First-principles data

compound	space group	case	expt.	theory	remark	result
Au5Zn3	P4/mmm	pressure: 10 GPa	-	HISS	-	calculated band-gap energy 0.0 eV
Ta2Ir	I4/mmm	-	-	r²SCAN	-	average DOS within approximately ±0.2 eV of the Fermi level 0.936 states/eV per atom; mean Fermi speed 3.726 10⁵ m/s
TiWNbC3	P3m1	-	-	MS2	-	cell volume per atom 10 A^3/atom
MgCuCl3	R-3	-	-	r²SCAN	doubtful: it relaxed to a cell whose proportions differ from the given one's by over 8%	E_form -1.5 eV per atom
SnGeS4	P-42c	-	-	r²SCAN	-	bulk modulus 29 GPa
RuCoSi	P4/nmm	-	-	r²SCAN	-	average DOS within approximately ±0.2 eV of the Fermi level 0.770 states/eV per atom; spin polarisation in the vicinity of the Fermi level -6.30 %; largest on-site spin moment 1.112 μB
CsKO2	C2/c	-	-	HLE17	-	effective mass of electrons 1.01 m_0
ZnAl2SnN4	Pm	+2% equibiaxial strain in (001), other strain components zero	-	HSE06@PBE	-	calculated band-gap energy 2.0 eV
WV2O6	P42/mnm	-0.75% uniaxial strain along [100]	unstrained WV2O6 (P42/mnm): volume = 10.55 Å³/atom (diffraction)	PBEsol	-	cell volume per atom 10 A^3/atom
Ti2WMoCo8	P3m1	-	-	r²SCAN	doubtful	elastic stiffness constant C13 138.8 GPa; elastic stiffness constant C33 336.6 GPa; elastic stiffness constant C44 64.08 GPa; largest on-site spin moment 1.777 μB; Poisson's ratio from the Hill-averaged bulk and shear moduli 0.332; polycrystalline longitudinal sound velocity 5.735 km/s
SrAl2HfO6	R32	-	-	PBEsol	-	E_form -3.1 eV per atom
PdNiGe2	P21/m	-1.2% uniaxial deformation along [001]	-	rev-vdW-DF2	-	cell volume per atom 15 A^3/atom
parawollastonite-type cadmium metasilicate	-	-	-	HSEsol	doubtful	direction-averaged hole mass mh (harmonic mean) 4.254 m_0
Be4ZnS5	I-4m2	-	-	PBEsol	-	cell volume per atom 15 A^3/atom
In3S4	P-43m	-	-	PBEsol	-	isotropic aggregate VS 0.787 km/s; Debye temperature (elastic) 89.08 K
TaSi6CGe6	Cm	-	-	PBEsol	-	E_form 0.3 eV per atom
NiPd3Te6	R3m	-	-	PBEsol	-	E_form -0.3 eV per atom
Pb4ZnSe5	R-3m	at the lattice parameters of Pb4CdSe5	-	HSE06	-	calculated band-gap energy 0.7 eV
SbSe	Imm2	-	-	r2SCAN+D3(BJ)	-	distance from antimony to the furthest atom in its first coordination sphere 3.147 angstrom
HgPb2Sn3Te5Se	Cm	-	-	PET-MAD-S 1.6 (machine-learned potential)	without LO-TO splitting	maximum zone-center phonon frequency (no LO-TO splitting) 124 cm⁻¹
KU2Te6	Immm	-	-	PBEsol	-	average DOS within approximately ±0.2 eV of the Fermi level 1.679 states/eV per atom; spin polarisation in the vicinity of the Fermi level 92.34 %; largest on-site spin moment 1.916 μB
Ir8Ni3	C2/m	pressure: 5 GPa	-	PET-MAD-S 1.6 (machine-learned potential)	-	cell volume per atom 13 A^3/atom
Ta4Pd3Au	Pm	+1% equibiaxial strain in (100), other strain components zero	-	PBEsol	-	average DOS within approximately ±0.2 eV of the Fermi level 0.685 states/eV per atom
Ta4MoIr3	I4/mmm	-	-	HSE06	doubtful: it includes the strain energy of another functional's geometry	E_form -0.5 eV per atom